r2SCAN meta-GGA run on Hf3TiO8 (Immm), on the lattice of Hf3SiO8 (remark: without LO-TO splitting) finished: ω_max(Γ) = 881 cm⁻¹
r2SCAN meta-GGA run on Mg₄RhCu intermetallic (I422), [110], [001] shear strain component = +2.25% finished: average distance from each atom to its closest neighbor = 2.674 Å, distance from magnesium to the closest atom in its first coordination shell = 2.667 Å, distance from Mg to its farthest first-shell neighbor = 3.532 Å
PBEsol+D4 run on CsNaPH (P3m1), at 2 GPa finished: V/N = 23.1 Å3/atom
DFT-LDA run on HfTiSe₂Te₂ (P2/m), uniaxial strain ∥ [010]: +2%, transverse dimensions constant finished: density of states within about 0.2 eV of the Fermi energy = 0.310 states/eV per atom, elastic strain energy = 2.741 meV per atom, uniaxial stress σ (positive in tension) = 1.772 GPa
HSE12s run on Mo₅WCo₂ intermetallic (P4̄m2) finished: density of states within about 0.4 eV of the Fermi energy = 0.505 states/eV per atom, spin polarisation in the vicinity of the Fermi level = 4.30 %, maximum local spin moment = 2.619 μ_B
MS-PBEl run on Rb2HgF6 (Fm-3m) finished: V/N = 20.7 Å3/atom
GGA-PBEsol run on SbAsO₄ (I4₁md) finished: V/N = 12.4 Å3/atom; vs observed: SbAsO4 (P21/m): volume 14.65 Å³/atom (diffraction)
GGA-PBEsol run on Ni₂CuAl intermetallic (P4/mmm) finished: V/N = 11.1 Å3/atom
PET-OMAD-S (machine-learned potential) run on fcc Ca finished: V/N = 40.5 Å3/atom; vs observed: volume 43.63 Å³/atom (299 K, diffraction)
r²SCAN+D3(BJ)-ATM run on yttrium aluminum nitride Y₂AlN₃ (Immm), +1.6% (010) biaxial strain finished: lowest Γ-point phonon frequency excluding acoustic modes (imaginary reported as negative) = -284.2 cm⁻¹, relative permittivity εr (electronic contribution, averaged over directions) = 7.682, directionally averaged long-wavelength refractive index = 2.772
PET-OMAD-S (machine-learned potential) run on Ti₂TaNbCu₈ intermetallic (C2/m), +1% (010) biaxial strain finished: lowest Γ-point phonon frequency excluding acoustic modes (imaginary reported as negative) = 73.67 cm⁻¹
PET-MAD-S 1.6 (machine-learned potential) run on strontium ruthenium oxide SrRu₂O₆ (P3̄1m), -1.6% (101̄0) biaxial strain finished: V/N = 13.4 Å3/atom
rVV10 run on tungsten sulfide WS₂ (P6₃mc) finished: theoretical density = 7.415 g cm⁻³, average distance from each atom to its closest neighbor = 2.453 Å, lattice parameter along the a axis = 3.254 Å, unit-cell edge length c = 12.11 Å, W-site bond length averaged over the 6 nearest neighbours = 2.453 Å; vs observed: WS2 (P63/mmc): density 7.51 g/cm³
AM05 run on CrB-type YSi (Cmcm), +1.6% uniaxial strain along [100] finished: density of states within about 0.2 eV of the Fermi energy = 0.532 states/eV per atom, average vF = 4.349 10⁵ m/s
r²SCAN+rVV10 run on magnesium mercury sulfide MgHg₄S₅ (R3m) (remark: doubtful: the gap is so narrow that the bands may be inverted) finished: direction-averaged hole mass mh (harmonic mean) = 0.097 m₀
HSE06 hybrid DFT run on Zn₂STe (P3m1), -2.4% (112̄0) biaxial strain finished: strain perpendicular to the (112̄0) plane = 2.075 %